Compound; Symmetry; Case; measured; Functional; Remark; Result
Ca2CdO3; Immm; -; -; evGW0@PBEsol; -; computed Eg^dir 4.083 eV
orthorhombic strontium pyrotantalate; Cmcm, No. 63; at 20 GPa; Sr2Ta2O7 (Cmcm) at ambient pressure: band gap = 4.6 eV (powder); HSE06 hybrid DFT; -; computed Eg^dir 4.069 eV
A-type yttria; -; +0.75% uniaxial strain along [1-100]; unstrained Y2O3 (Ia-3): band gap = 5.6 eV (approximate value); HSE06 hybrid DFT; -; computed Eg^dir 5.943 eV
MgCdGe2P3As; P1; -; -; HSE06 hybrid DFT; -; computed Eg^dir 1.926 eV
trigonal BeZn5S4Se2; P3m1, No. 156; -; -; optB86b-vdW; -; computed Eg^dir 1.760 eV
Ag2CO3; P21/m; -; -; HSEsol; -; computed Eg^dir 2.597 eV
rutile-type ZrO2; P42/mnm; at 8 GPa; ZrO2 (monoclinic, P21/c) at ambient pressure: smallest direct gap = 5.3 eV (electron energy loss spectroscopy); HSE06 hybrid DFT; -; computed Eg^dir 5.275 eV
tetragonal copper chromium sulfide Cu2CrS4; P-42m, No. 111; -1% biaxial strain in the (001) plane; -; r2SCAN meta-GGA; -; computed Eg^dir 0.514 eV
orthorhombic Cu2CdSiSe2Te2; Fmm2, No. 42; -; -; DFT-LDA; -; computed Eg^dir 0.198 eV
CaMgAsBr; P4/nmm; -; -; HSE06 hybrid DFT; -; computed Eg^dir 2.314 eV
cubic aluminum nitride; F-43m, No. 216; +2% biaxial strain in the (001) plane, other dimensions held; AlN (F-43m): smallest direct gap = 5.93 eV (film, spectroscopic ellipsometry); evGW0@r2SCAN; -; computed Eg^dir 5.968 eV
tetragonal Ba3Sc2Cu2O5S2; I4/mmm, No. 139; -2.25% uniaxial strain along [001], other dimensions held; unstrained Ba3Sc2Cu2O5S2 (I4/mmm): band gap = 3.27 eV (powder, diffuse reflectance); GW (G₀W₀@HSE06); -; computed Eg^dir 3.265 eV
AlSiCN; P3m1; +2.4% biaxial strain in the (0001) plane; -; HSE06 hybrid DFT; -; computed Eg^dir 5.120 eV
Ruddlesden–Popper Sr3Ti2O7; I4/mmm; +0.8% biaxial strain in the (001) plane; -; HSE06 hybrid DFT; -; computed Eg^dir 3.699 eV
orthorhombic lanthanum indate; -; -; -; vdW-DF-cx; -; computed Eg^dir 2.857 eV
Li3PSe4; I-42m; -; -; HSE06 hybrid DFT; -; "computed Eg^dir 2.981 eV; direction-averaged hole mass mh (harmonic mean) 1.020 m_0"
LiCd2AlSe4; I-4; at 8 GPa; -; HSE06 hybrid DFT; -; computed Eg^dir 3.090 eV
triclinic Te2O3F2; P-1, No. 2; +1% biaxial strain in the (001) plane; -; r2SCAN+D3(BJ); -; computed Eg^dir 4.017 eV
rhombohedral yttrium gold telluride YAuTe2; R-3m, No. 166; -; -; mBJ; -; computed Eg^dir 2.019 eV
orthorhombic CaSnSeTe; Pmm2, No. 25; -; -; OFR2; -; computed Eg^dir 0.283 eV
trigonal magnesium tin nitride; P3m1, No. 156; -; MgSnN2 (alloy, Fm-3m): band gap = 2.3 eV; HSEsol; -; computed Eg^dir 0.658 eV
trigonal barium magnesium phosphide BaMg2P2; P-3m1, No. 164; -; -; PBEsol+D3(BJ); -; computed Eg^dir 1.649 eV
orthorhombic lithium thallium bromide LiTlBr2; Cmcm, No. 63; -; -; HSE06 hybrid DFT; -; "computed Eg^dir 4.367 eV; direction-averaged hole mass mh (harmonic mean) 0.706 m_0"
Ba4MgSe5; R-3m; -; -; DFT (PBEsol); -; computed Eg^dir 2.109 eV
wurtzite boron phosphide; -; -; BP (F-43m): smallest direct gap = 4.25 eV (film, photo- and electroreflectance); r2SCAN0; -; computed Eg^dir 4.437 eV
orthorhombic strontium copper oxide SrCu2O4; Pmna, No. 53; -; -; HSE06 hybrid DFT; -; computed Eg^dir 2.434 eV
orthorhombic RbH2I; Pmmn, No. 59; -; -; HSE06 hybrid DFT; -; computed Eg^dir 5.273 eV
trigonal sulphur; P3_221, No. 154; -; -; DSH; doubtful: the cells may differ in a second way, such as a distortion that only some of them made, so their differences needn't come from the stated change; computed Eg^dir 4.347 eV
dehydroxylated pyrophyllite (Al2Si4O11); -; -; -; GW (G₀W₀@PBEsol); -; computed Eg^dir 7.212 eV
KNaBa2Br6; R3; -; -; HISS; -; computed Eg^dir 6.194 eV
Sr2H3Br; P-3m1; -; -; DD-RSH-CAM; -; computed Eg^dir 3.959 eV
triclinic Cd2Zn4SeS5; P1, No. 1; +3% uniaxial strain along [001], other dimensions held; -; DD-RSH-CAM; -; computed Eg^dir 3.057 eV